Computed values

At the vdW-DF3-opt2 level, Sc3Se (Cmcm, no. 63) shows a density of states N(E) averaged over approximately E_F ± 0.2 eV of 1.066 states/eV per atom.
According to DFT-PBEsol, an As_S center (next to 3 Cr and 1 In) in A-site-ordered spinel CuInCr4S8 (sublattice concentration 1/16) has a substitution energy E_sub of 1.67 eV.
At the MS-B86bl level, SrAu2AgZn2 (10-10) (P-3m1, no. 164) (slab thickness = 11.6 Å) (remark: doubtful) shows a density of states N(E) averaged over approximately E_F ± 0.2 eV of 0.386 states/eV per atom.
According to DFT-PBEsol, In2GaPSb2 (11-20) (P3m1, no. 156) (slab thickness = 8.7 Å) has an E_vac − E_CBM of 3.96 eV.
At the optB88-vdW level, a neutral V vacancy (site 2 of 4) in V6WMo (Amm2) (32-atom cell, from the pure elements) (remark: doubtful: it includes the strain energy of another functional's geometry) shows a defect formation energy of 2.91 eV.
According to r2SCAN+D3(BJ), strontium orthostannate (Sr2SnO4) (Cmce, no. 64) has a volume of 14.7 Å³/atom.
According to optPBE-vdW, a (001) film of CeSbTe (about 9 Å thick, with S for the outermost Te) has a net magnetic moment μ of 0.30 μ_B/atom.
At the DFT-PBEsol level, a Cd_Bi center in LaNiBi (P63/mmc, no. 194) (sublattice concentration 1/12) (remark: doubtful: the cells may differ in a second way, such as a distortion that only some of them made, so their differences needn't come from the stated change) shows a density of states N(E) averaged over approximately E_F ± 0.4 eV of 0.620 states/eV per atom.
At the mTASK level, BaSrIn (110) (F-43m, no. 216) (slab thickness = 14.4 Å) (remark: doubtful: the run may have ended in a false, metastable or unconverged electronic or spin state) shows a density of states N(E) averaged over approximately E_F ± 0.2 eV of 1.463 states/eV per atom.
According to DFT-HSE06, Zr2N2S (P-3m1) has a volume of 14.4 Å³/atom. Measurements on it find a volume of 14.43 Å³/atom (diffraction).
According to PBEsol+SOC, Ce2Ni2Sn (010) (Immm, no. 71) (slab thickness = 11.5 Å) has a density of states N(E) averaged over approximately E_F ± 0.2 eV of 2.327 states/eV per atom, a maximum atom-resolved spin moment of 0.608 μB and a largest single-atom μ_orb (magnitude) of 0.275 μB.
According to DFT-r2SCAN, Nb3Hg2 (I4/mmm, no. 139) has a volume of 19.2 Å³/atom.